AlInN$_4$Sc$_2$ [Cmmm] | hybrid DFT (HSE06) | calculated E$_{gap}$ 2.1 eV
face-centered cubic palladium, (001)-plane biaxial strain: -1% | GFN1-xTB (tight binding) | total energy per atom referenced to zero strain -0.146 meV atom⁻¹ | mean in-plane stress (negative in compression) -0.155 GPa
KLiTe [P4/nmm] | PET-OMat-S (machine-learned potential) | isotropic average of the lattice thermal conductivity tensor at 300 K 1.868 W m⁻¹ K⁻¹ | κ$_{lat}$ ⊥ c at 300 K 2.223 W m⁻¹ K⁻¹ | phonon thermal conductivity along the c-axis at 300 K 1.159 W m⁻¹ K⁻¹ | average κ$_L$ at 300 K (isotopically pure) 1.922 W m⁻¹ K⁻¹
body-centered cubic potassium | DFT (PBEsol) (remark: doubtful) | unit-cell parameter a 5.211 Å | mean nearest-neighbour distance 4.513 Å | mean separation ⟨d⟩ between potassium and its 8 closest neighbors 4.513 Å [observed: a = 5.247 Å (bcc)]
face-centered cubic lanthanum | DFT (PBEsol) | unit-cell parameter a 5.151 Å | density ρ 6.749 g/cc | mean nearest-neighbour distance 3.643 Å | mean separation ⟨d⟩ between lanthanum and its 12 closest neighbors 3.643 Å [observed: a = 5.303 Å (β (fcc), above 310 °C), density 6.15 g/cm³ (fcc, 293 K)]
InN$_2$Sc [R3m], (0001)-plane biaxial strain: +1.6% | DFT (PBE) | total energy per atom referenced to zero strain 5.971 meV atom⁻¹ | mean in-plane stress (negative in compression) 3.959 GPa
CdCl2-type CdBr2 [R-3m], -1.2% biaxial strain in the (0001) plane | rev-vdW-DF2 | ε$_{zz}$ (z normal to the (0001) plane) 1.011 %
orthorhombic silicon disulfide, (100)-plane biaxial strain: -1.2% | PBE+D3(BJ) | incompressibility 18 GPa
zincblende cadmium selenide, (001)-plane biaxial strain: +0.8% | HSE06@PBE | calculated E$_{gap}$ 1.3 eV [observed: unstrained CdSe (zincblende, F-43m): band gap 1.7 eV (300 K)]
tetragonal LaC2 [I4/mmm], +2.4% biaxial strain in the (001) plane | DFT (r2SCAN) | unit-cell parameter a 4.049 Å | unit cell dimension c 6.552 Å | density ρ 5.037 g/cc | mean nearest-neighbour distance 1.735 Å | distance from carbon to the closest atom in its first coordination shell 1.287 Å | maximum distance from C to its first-shell neighbors 1.287 Å [observed: unstrained LaC2 (CaC2 type, I4/mmm): density 5290 kg/m³; unstrained LaC2 (I4/mmm): a = 3.934, c = 6.572 Å (diffraction)]
MgMoN2 [P63/mmc], at 8 GPa | DFT (PBEsol) (remark: without LO-TO splitting) | highest phonon wavenumber at q = 0 (without LO–TO splitting) 808 cm^-1
Ge$_2$LaMg$_2$ [P-3m1] | DFT (r2SCAN) | lowest optical-branch frequency at the BZ center (negative for an imaginary mode) 107.5 cm^-1